formula & space group & case & experiment & functional & remark & result \\
\hline
monoclinic RbSO₂F(001) surface & P2₁/m & d_slab = 6.8 Å & - & r²SCAN+rVV10 & doubtful: it includes the strain energy of another functional's geometry & γ$_{surf}$ 0.2 J m-2 \\
BaTi2As2O & P4/mmm & P substituting for O, 1 in 4 & - & MACE-MPA-0 (machine-learned potential) & - & substitution energy E$_{sub}$ 4.7 eV \\
tetragonal WO$_3$ & P4/ncc & - & volume 13.74 Å³/atom (diffraction) & r²SCAN+rVV10 & - & mean atomic volume 13 Å³/atom \\
zinc-blende MgSe(110) surface & - & 12.6 Å thick film & bulk MgSe (zincblende, F-43m): band gap 4.0 eV & r2SCAN & - & calculated minimum direct energy gap 3.414 eV \\
β-Sn$_3$N$_4$ & - & - & Sn3N4 (γ, spinel, Fd-3m): bulk modulus 149 GPa (equation of state) & MACE-MPA-0 (machine-learned potential) & - & K$_0$ 128 GPa \\
1T-PdTe$_2$(10$\bar{1}$0) surface & - & 17.5 Å thick film & - & LDA & - & electron work function 5.1 eV \\
Mg$_2$SnS$_3$(10$\bar{1}$0) surface & P$\bar{3}$m1 & 13.1 Å thick film & - & HSE06@PBE & - & conduction band minimum below the vacuum level 3.0 eV \\
YInTeSe & R3m & (11-20) surface, 8.4 Å film & - & HSE06 & - & calculated minimum direct energy gap 1.743 eV \\
Zn$_3$S$_2$Te & R3 & - & - & PBEsol & - & density ρ 4.912 g/cm³; avg. NN distance r$_{NN}$ 2.370 Å; unit cell dimension a 6.833 Å; unit-cell edge length c 19.45 Å; average nearest-neighbor distance around Te (CN = 4) 2.567 Å \\
SrCeO3 & P3m1 & neutral Sr vacancy, 45-atom cell & - & r2SCAN & - & net μ$_{spin}$ per cell 2 μ_B; highest spin magnetic moment among all atomic sites 0.526 μ_B \\
MgCdZnTe3 & P63mc & - & - & PET-OMAD-S (machine-learned potential) & - & lowest ω$_{opt}$(Γ) (< 0 if imaginary) 18.35 cm⁻¹ \\
Heusler MnCo2Sb & Fm-3m & (110) surface, 4.2 Å film & - & PBEsol & - & net magnetization 1.2 μB/atom \\